At the HSE03 level, a two-dimensional crystal of InSe (R3m, No. 160) (1 layer) shows an ionization potential (IP) of 6.40 eV.
According to PBE0@PBE, a two-dimensional crystal of WMoS4 (Pmma, No. 51) (4 layers) has an ionization potential (IP) of 5.76 eV.
According to GGA-PBE, the (11-20) surface of TlGaPAs (P3m1) (10.2 Å film) has an ionization potential (IP) of 4.85 eV.
At the PBE+D3(BJ) level, a two-dimensional crystal of WSSe (P-3m1, No. 164) (1 layer) (remark: doubtful) shows an ionization potential (IP) of 5.03 eV.
At the HSEsol level, Zn3SSe2(10-10) surface (P63mc, No. 186) (10.3 Å film) shows an ionization potential (IP) of 6.39 eV.
According to MS2, SiS2(001) surface (Pa-3, No. 205) (11.4 Å film) (remark: doubtful: the cells may differ in a second way, such as a distortion that only some of them made, so their differences needn't come from the stated change) has an ionization potential (IP) of 5.74 eV.
At the GGA-PBEsol level, anatase-type ZrO2(110) surface (4.2 Å film) shows an ionization potential (IP) of 5.30 eV.
At the DFT-LDA level, CdMgS2(11-20) surface (P3m1, No. 156) (4.1 Å film) shows an ionization potential (IP) of 6.73 eV.
According to optB88-vdW, Sr2TiSnO6(100) surface (P4/mbm, No. 127) (11.3 Å film) has an ionization potential (IP) of 6.19 eV.
At the r²SCAN level, β-Ge3N4(0001) surface (P63/m, No. 176) (7.7 Å film) shows an ionization potential (IP) of 6.16 eV.
At the GGA-PBE level, SnSiO4(100) surface (Pmn21, No. 31) (6.0 Å film) (remark: doubtful: the cells may differ in a second way, such as a distortion that only some of them made, so their differences needn't come from the stated change) shows an ionization potential (IP) of 7.50 eV.
According to BLYP, the (11-20) surface of GeSiCSn (R3m) (7.5 Å film) has an ionization potential (IP) of 4.23 eV.
According to WC, the (100) surface of In2PAs (Pmn21) (8.6 Å film) has an ionization potential (IP) of 5.06 eV.
When GeSe (orthorhombic (GeS-type, Pnma)) is measured, the ionisation energy is 5.47 eV (photoemission). At the rSCAN level, a two-dimensional crystal of rhombohedral GeSe (2 layers) (remark: doubtful) shows an ionization potential (IP) of 5.80 eV.
At the DFT-LDA level, a two-dimensional crystal of W2SSe3 (C2/m, No. 12) (2 layers) shows an ionization potential (IP) of 5.51 eV.
At the r²SCAN level, Pb3CdTe4(100) surface (C2/m, No. 12) (14.6 Å film) shows an ionization potential (IP) of 4.28 eV.